Computed values

At the HSE06 level, Cd3TeS2 [No. 36] shows a volume of 28.4 Å^3/atom.

According to r2SCAN, BaSr8Ca18O27 [No. 166] has a volume of 15.0 Å^3/atom.

According to r2SCAN+rVV10, Cd5Ga2Se8 [No. 119] has a volume of 26.9 Å^3/atom.

According to r2SCANh, SrInP [No. 62] has a volume of 27.6 Å^3/atom.

According to r2SCAN+rVV10, ZnSnSbP [No. 24] has a volume of 26.5 Å^3/atom.

According to r2SCAN, η-carbide-type Zr4Rh2O has a volume of 17.1 Å^3/atom.

As measured, Tl3AsSe3 (R3m) has a volume of 28.50 Å³/atom (diffraction). According to r2SCAN+rVV10, thallium arsenic selenide [No. 160] has a volume of 28.8 Å^3/atom.

According to HSE06, ordered In0.75Ga0.25N [No. 8] has a volume of 14.4 Å^3/atom.

At the r2SCAN level, CuCrHfSe4 [No. 74] shows a volume of 21.7 Å^3/atom.

According to r2SCANh, Tl8Ti8W7SeO40F8 [No. 5] has a volume of 14.7 Å^3/atom.

Experiment gives PbGe4O9 (C2) a volume of 12.59 Å³/atom (diffraction). According to r2SCAN, lead tetragermanate [No. 5] has a volume of 12.8 Å^3/atom.

At the r2SCAN level, Ba3Pd4P4 [No. 47] shows a volume of 21.7 Å^3/atom.

At the LDA level, ThCr2Si2C [No. 123] shows a volume of 13.6 Å^3/atom.

At the r2SCAN+rVV10 level, LaBiOS2 [No. 129] shows a volume of 22.7 Å^3/atom.

According to r2SCAN+rVV10, YB6 [Pm-3m] has a volume of 9.7 Å^3/atom.

At the rev-vdW-DF2 level, BiGaSe3 [No. 40] shows a volume of 29.3 Å^3/atom.

In the lab, PtZn (P4/mmm) shows a volume of 14.40 Å³/atom (diffraction). At the r2SCAN level, L10 PtZn shows a volume of 14.2 Å^3/atom.

At the r2SCAN level, Nb5Ga2Sn [No. 69] shows a volume of 17.6 Å^3/atom.

At the PBEsol level, Sc5SiS4 [No. 87] shows a volume of 17.6 Å^3/atom.

According to PBE0, SrAg7Au8F32 [No. 97] has a volume of 15.8 Å^3/atom.

According to r2SCAN+U+rVV10, Cu3VO6 [No. 36] has a volume of 12.2 Å^3/atom.

At the r2SCAN level, NeTa54 [No. 115] (spin-unpolarized) shows a volume of 18.0 Å^3/atom.

According to r2SCAN, Sc2Mg2Hf [No. 166] has a volume of 23.5 Å^3/atom.

According to r2SCAN, Ca2Zn7 [No. 166] has a volume of 17.9 Å^3/atom.

At the r2SCAN+rVV10 level, ZrMoN [No. 129] shows a volume of 13.4 Å^3/atom.

According to r2SCAN, TbAg8Al4 [No. 139] has a volume of 17.6 Å^3/atom.

According to r2SCAN, KCdGe [No. 14] has a volume of 27.9 Å^3/atom.

At the r2SCAN+rVV10 level, Na15Ba12WAs16 [No. 1] shows a volume of 28.4 Å^3/atom.

At the r2SCAN level, Hf5Ge3 [No. 193] (spin-unpolarized) shows a volume of 19.0 Å^3/atom.

According to r2SCAN, CaRu4Bi12 [No. 204] has a volume of 27.1 Å^3/atom.

At the HSE06+D3 level, CdIn4Sb4Se [No. 8] shows a volume of 32.3 Å^3/atom.

At the HSE06 level, ZrWO5 [C2/c] shows a volume of 17.6 Å^3/atom.